First-principles data

Hg₂HfZrSi₂ (P3̄m1) was studied in PBE, where its mean atomic volume equals 19.0 A^3/atom.
Co₄Pd₃Ni (Amm2) ((001) plane strained biaxially by -1%) was studied in PBEsol, where its mean atomic volume equals 12.0 A^3/atom.
Within MACE-MPA-0 (machine-learned potential), ZnAl (Cm) ((001) plane strained biaxially by +1%) is found to have a mean atomic volume of 16.0 A^3/atom.
TiMoC2 (R-3m) was studied in PET-OMat-S (machine-learned potential), where its mean atomic volume equals 10.2 A^3/atom.
ZrGe₃O₈ (C222) was studied in PBEsol, where its mean atomic volume equals 11.5 A^3/atom.
tetragonal dichromium boride was studied in SevenNet-l3i5 (machine-learned potential), where its mean atomic volume equals 9.4 A^3/atom. In experiments on it, the volume is 9.67 Å³/atom (diffraction).
Fe₃In (Pm3̄m) was studied in rSCAN, where its mean atomic volume equals 13.8 A^3/atom.
Within PBE, wurtzite zinc(II) selenide (P6₃mc) (uniaxial strain ε = -0.8% along [0001]) is found to have a mean atomic volume of 23.5 A^3/atom. In experiments on unstrained ZnSe (P63mc), the volume is 22.39 Å³/atom (diffraction).
Ta₃NbC₄ (Pmm2) (uniaxial strain ε = +1.5% along [001]) was studied in PET-MAD-S 1.6 (machine-learned potential), where its mean atomic volume equals 11.7 A^3/atom.
Within SevenNet-l3i5 (machine-learned potential), Pb₅S₄Se (C2/m) ((001) plane strained biaxially by +3%) is found to have a mean atomic volume of 28.7 A^3/atom.
In₃ScO₆ (R3) ((0001) plane strained biaxially by -2.25%) was studied in PBE, where its mean atomic volume equals 12.8 A^3/atom.
Within PET-OMat-S (machine-learned potential), TaMo2CN2 (Cm) (+1.6% biaxial strain in the (100) plane) is found to have a mean atomic volume of 10.8 A^3/atom.
Within PBEsol, Al6PNAs4 (Pmm2) is found to have a mean atomic volume of 19.9 A^3/atom.
Within PBEsol, pyrite-type nickel disulfide is found to have a mean atomic volume of 14.0 A^3/atom. As measured, it has a volume of 15.33 Å³/atom (diffraction).
SnSi4 (R3m) was studied in GFN1-xTB (tight binding), where its mean atomic volume equals 23.7 A^3/atom.
FeSn₃O₂F₁₀ (C2/m) was studied in PBE+U, where its mean atomic volume equals 13.5 A^3/atom.
Within r2SCAN, Cu₆SbAsSe₈ (Amm2) ((001) plane strained biaxially by +0.75%) is found to have a mean atomic volume of 22.2 A^3/atom.
MoSTe (R3m) was studied in r2SCAN+D3(BJ), where its mean atomic volume equals 21.2 A^3/atom.
Within PBE, Sn₄Si₃C (P3m1) is found to have a mean atomic volume of 25.0 A^3/atom.
beta-CuBr (P63mc) was studied in GFN1-xTB (tight binding), where its mean atomic volume equals 24.5 A^3/atom. In experiments on CuBr (P63mc), the volume is 23.77 Å³/atom (diffraction).
Cr3Co3Ir2 (P-6m2) (-0.8% biaxial strain in the (0001) plane) was studied in r2SCAN, where its mean atomic volume equals 11.4 A^3/atom.
Ga₂AlBAs₄ (P3m1) (uniaxial strain ε = -4.5% along [11̄00]) was studied in PBEsol, where its mean atomic volume equals 19.9 A^3/atom.
Within r2SCAN, Lu₈Te (P6̄2m) (uniaxial strain ε = -2% along [112̄0]) is found to have a mean atomic volume of 28.1 A^3/atom. In the lab, unstrained Lu8Te (P-62m) shows a volume of 28.74 Å³/atom (diffraction).
Cd6SeTe5 (P2/m) was studied in r2SCAN, where its mean atomic volume equals 27.7 A^3/atom.
Na₃Mn₂PdO₆ (C2/m) was studied in PBE+U, where its mean atomic volume equals 11.5 A^3/atom.
LaRh2InBi (I4mm) was studied in PET-OMat-S (machine-learned potential), where its mean atomic volume equals 23.6 A^3/atom.
BaAl₄ (I4/mmm) ((100) plane strained biaxially by -4.5%) was studied in PET-MAD-S 1.6 (machine-learned potential), where its mean atomic volume equals 22.2 A^3/atom.
Within MACE-MPA-0 (machine-learned potential), Nb₃InN₄ (Pm3̄m) is found to have a mean atomic volume of 11.5 A^3/atom.
Within Tersoff (force field), GeSi₃ (Cm) (uniaxial strain ε = +2% along [001]) is found to have a mean atomic volume of 22.9 A^3/atom.
Within PET-OMat-S (machine-learned potential), K₂ClBr (R3̄m) ((0001) plane strained biaxially by +0.75%) is found to have a mean atomic volume of 35.4 A^3/atom.
GeSi₃C₃Sn (P3m1) ((112̄0) plane strained biaxially by -1.2%) was studied in PET-OMat-S (machine-learned potential), where its mean atomic volume equals 14.0 A^3/atom.
YNi2Si2 (I4/mmm) (+1.6% uniaxial strain along [100]) was studied in PET-OMat-S (machine-learned potential), where its mean atomic volume equals 15.1 A^3/atom. Experimentally, unstrained YNi2Si2 (I4/mmm) has a volume of 14.97 Å³/atom (diffraction).